According to DFT-PBEsol, AlBN2 (Pmc2_1, no. 26) (under 4 GPa pressure) has a volume of 7.9 Å³/atom.
According to DFT-PBEsol, MgSc2Pt2 (Immm) has a longitudinal speed of sound in a polycrystal of 4.390 km/s, a transverse speed of sound in a polycrystal of 2.128 km/s and an elastic Debye temperature of 269.3 K.
According to SevenNet-l3i5 (machine-learned potential), Pb5HgS6 (P-3m1, no. 164) has a lowest optical phonon at the zone centre (negative if imaginary) of 19.59 cm⁻¹.
At the DFT-PBEsol level, CsBrF2 (R-3m) shows a lowest optical phonon at the zone centre (negative if imaginary) of 64.72 cm⁻¹, a mean electronic relative permittivity of 2.758, a long-wavelength refractive index (mean over directions) of 1.661 and a birefringence (extraordinary less ordinary index) of 0.228.
According to DFT-PBEsol, LaLuP2 (P4/mmm, no. 123) (remark: doubtful) has a resistivity from phonons at 300 K (in the basal plane) of 74.85 μΩ cm, a resistivity from phonons at 300 K (along c) of 44.72 μΩ cm, an electron-phonon coupling constant λ of 0.128 and an electrons' mean free path at 300 K of 16.42 nm.
According to DFT-PBEsol, Cs2Rb2IBr3 (Cm) has a longitudinal speed of sound in a polycrystal of 2.277 km/s, a transverse speed of sound in a polycrystal of 1.210 km/s and an elastic Debye temperature of 113.1 K.
According to MACE-MPA-0 (machine-learned potential), Hf2TaW2N5 (P3m1, no. 156) has a volume of 10.9 Å³/atom.
According to Hartree-Fock+SOC, CdHgZn2S4 (P-42m, no. 111) ([110], [001] shear strain component = +5.4%) has a lowest optical phonon at the zone centre (negative if imaginary) of 50.30 cm⁻¹.
According to WC, KCd2InSe4 (I-42m, no. 121) ((001) plane strained biaxially by +3%) (remark: doubtful: it relaxed to a cell whose proportions differ from the given one's by over 8%) has a lowest optical phonon at the zone centre (negative if imaginary) of 35.46 cm⁻¹.
At the PET-OMat-S (machine-learned potential) level, AgCuTlInS4 (I-4) shows a shear modulus (Hill average) of 18.47 GPa, a Young's modulus (Hill average) of 49.74 GPa, an elastic constant C11 of 68.17 GPa, an elastic constant C12 of 48.49 GPa, an elastic constant C13 of 46.51 GPa and an elastic constant C33 of 67.32 GPa.
At the DFT-r2SCAN level, Ba3MgCd2O6 (C2, no. 5) shows a formation energy of -2.26 eV/atom.
According to PET-OMat-S+D3(BJ) (machine-learned potential), copper indium disulfide (R3m, no. 160) has an energy relative to the I-42d structure of 57.53 meV/atom.
Experiment gives ZrO2 (P21/c) a band gap of 5.5 eV. At the r2SCAN+D3(BJ) level, anatase-type zirconium(IV) oxide (I4_1/amd, no. 141) shows a computed band gap of 4.51 eV.
At the DFT-r2SCAN level, In3Ga2As4P (Cm, no. 8) shows a hole mass (harmonic mean over directions) of 0.079 m_e, a highest zone-centre vibration of the computed cell of 323.4 cm⁻¹ and an energy of mixing from Ga5As4P and In5As4P in the Imm2 structure of 20.24 meV/atom.
According to r2SCAN+SOC, Mg4AuAg2 (R-3m, no. 166) has a formation energy of -0.27 eV/atom.
At the DFT-PBEsol level, RhAl3 (P63/mmc) shows a density of states within about 0.2 eV of the Fermi level of 0.211 states/eV per atom, a shear modulus (Hill average) of 56.21 GPa, a Young's modulus (Hill average) of 149.2 GPa, an elastic constant C11 of 234.4 GPa, an elastic constant C12 of 163.2 GPa and an elastic constant C13 of 48.14 GPa.
At the SevenNet-l3i5 (machine-learned potential) level, L12 Pt3Ag (Pm-3m) (+2.4% biaxial strain in the (001) plane) (remark: without LO-TO splitting) shows a highest zone-center phonon frequency of 173 cm-1.
At the vdW-DF-C09 level, CuInSb (Fmmm) shows a formation energy of 0.12 eV/atom.
At the revM06 level, Ruddlesden–Popper Sr3Ti2O7 (I4/mmm, no. 139) shows a computed smallest direct gap of 5.739 eV.
At the r2SCAN+rVV10 level, TaRuP (F-43m) shows a mean electron effective mass of 0.30 m_e.
At the DFT-PBEsol level, Ag5Sn (R32, no. 155) ((10-10) plane strained biaxially by +2.4%) shows a lowest optical phonon at the zone centre (negative if imaginary) of 53.76 cm⁻¹.
At the DFT-PBEsol level, barium selenite (P2_1/m, no. 11) shows a shear modulus (Hill average) of 25.68 GPa, a Young's modulus (Hill average) of 65.75 GPa, a Poisson's ratio (Hill average) of 0.280, a longitudinal speed of sound in a polycrystal of 4.038 km/s and a transverse speed of sound in a polycrystal of 2.232 km/s.
According to DFT-HSE06, V2GeSn (Pmm2) has a density of states within about 0.2 eV of the Fermi level of 0.579 states/eV per atom.
According to WC, Ti3Rh3Ni2B (P-62m, no. 189) (remark: doubtful: it includes the strain energy of another functional's geometry) has a formation energy of -0.72 eV/atom.